Task: estimate the DFT-PBE result for ordered W₀.₅Mo₀.₅Co₃ (#187) (pressure: 15 GPa).
Answer: V/N 11.0 Å3/atom

Q: What does r2SCAN+rVV10 give for CaSn₂ZnO₄ (#99) (pressure: 2 GPa)?
A: The V/N is 14.3 Å3/atom.

Q: What does DFT-PBEsol give for Th2SbN2 (I4/mmm)?
A: The V/N is 21.9 Å3/atom.
In experiments on it, the volume is 22.25 Å³/atom (diffraction).

Task: estimate the MACE-MPA-0 (machine-learned potential) result for TaNbC2 (R-3m) (+2.4% biaxial strain in the (0001) plane).
Answer: V/N 11.6 Å3/atom

Q: What does DFT-PBE give for LaFe₂SbO₆ (#155) (remark: not the ground state)?
A: The V/N is 11.6 Å3/atom.

Q: What does DFT-r2SCAN give for Pb2TiSnO6 (I4mm)?
A: The V/N is 13.0 Å3/atom.

Task: estimate the MACE-MPA-0 (machine-learned potential) result for ThCr2Si2-type CeNi₂As₂.
Answer: V/N 16.7 Å3/atom

Task: estimate the MEAM (force field) result for wurtzite aluminum nitride ([112̄0] axis strained uniaxially by -0.8%).
Answer: V/N 10.4 Å3/atom
In experiments on unstrained AlN (P63mc), the volume is 10.43 Å³/atom (diffraction).

Q: What does DFT (LDA) give for 8H-ZnS (P63mc) (+4.5% uniaxial strain along [0001])?
A: The V/N is 19.4 Å3/atom.
Experimentally, unstrained ZnS (8-layer polytype, P63mc) has a volume of 19.71 Å³/atom (diffraction).

Q: What does DFT (LDA) give for cubic strontium zirconate (#221)?
A: The V/N is 13.8 Å3/atom.
Measurements on SrZrO3 (Pnma) find a volume of 13.79 Å³/atom (diffraction).

Task: estimate the DFT (LDA) result for ordered Hf₀.₅Zr₀.₂₅Ti₀.₂₅S₂ (#111) (pressure: 5 GPa).
Answer: V/N 18.2 Å3/atom

Task: estimate the DFT-PBE result for LaYAl₂O₆ (#155) ([0001] axis strained uniaxially by -3%).
Answer: V/N 10.6 Å3/atom